Mn<sub>2</sub>NiAuSb<sub>2</sub> (space group R3m, No. 160), (0001) plane strained biaxially by +1%, remaining dimensions unchanged by PBE → near-Fermi-level density of states (DOS, window half-width ≈ 0.2 eV) 0.230 states/eV per atom, DOS spin polarization near E<sub>F</sub> 57.87 %, maximum local spin moment 4.066 μ_B, strain energy per atom 2.264 meV atom⁻¹, average in-plane stress (tensile positive) 1.960 GPa
SnHgSeTe (space group Pm) by PBEsol → E<sub>form</sub> -0.23 eV/atom
Ga3AlP3Sb (space group Pmm2) by r2SCAN → cell volume per atom 22.2 A^3/atom
scandium aluminate (space group R3c, No. 161), under biaxial strain of +2% in the (0001) plane by rigid-ion Morse (force field) → cell volume per atom 10.3 A^3/atom; vs lab value: unstrained ScAlO3 (Pnma): volume 9.30 Å³/atom (283 K, diffraction)
NaCl-type silver iodide by WC → calculated electronic band gap 0.58 eV; vs lab value: AgI (phase not stated): band gap 2.8 eV (298 K)
bismuth selenide, isolated sheet by PBE+D4 → E<sub>form</sub> -0.33 eV/atom
Hf<sub>6</sub>BSn<sub>2</sub> (space group P-62m, No. 189) by PET-OMat-S (machine-learned potential) (remark: without LO-TO splitting) → top zone-centre optical mode 491 cm⁻¹
ordered Ge<sub>0.25</sub>Si<sub>0.75</sub> (space group R3m, No. 160) by SCAN → softest optical mode frequency at q = 0 (negative if unstable) 87.58 cm⁻¹
MoReSe<sub>4</sub>, isolated sheet, same cell size and shape as MoReS<sub>4</sub> by PBEsol → work function Φ 4.18 eV
CuPt-ordered GaAs<sub>0.5</sub>Sb<sub>0.5</sub>, same cell size and shape as Al<sub>2</sub>AsSb by PBEsol → average nearest-neighbor distance 2.517 Å, mean distance between the gallium site and the 4 closest atoms 2.569 Å
LiAlBiNbO<sub>6</sub> (space group Pm, No. 6) by PBEsol → E<sub>form</sub> -2.40 eV/atom
perovskite-type RbNbO3 (space group Amm2), +1.2% uniaxial strain along [001] by rev-vdW-DF2 → cell volume per atom 14.2 A^3/atom; vs lab value: unstrained RbNbO3 (Amm2): volume 13.63 Å³/atom (300 K, diffraction)
MgPt<sub>2</sub> (space group Fd-3m, No. 227) by PBE → cell volume per atom 17.6 A^3/atom
Gd<sub>3</sub>Al<sub>3</sub>B<sub>2</sub>Si (space group P6<sub>3</sub>/mmc, No. 194) by PBE+U → maximum local spin moment 6.940 μ_B
Sr<sub>2</sub>HfPbO<sub>6</sub> (space group C2/m, No. 12) by MACE-MPA-0 (machine-learned potential) → bulk modulus B<sub>0</sub> 142 GPa
Pb3S2Se (space group I4/mmm) by PBE → E<sub>form</sub> -0.55 eV/atom